Computed values

CuAu-ordered GaAlAs₂ (space group P4̄m2, #115)
functional: PET-MAD-S 1.6 (machine-learned potential)
cell volume per atom: 22.9 Å3/atom

orthorhombic MgGeN₂, (100) plane strained biaxially by +3%, remaining dimensions unchanged
functional: PBE+D3
calculated minimum vertical band gap: 2.082 eV
lab value: MgGeN2 (Pna21): band gap 4.28 eV (film, optical transmittance)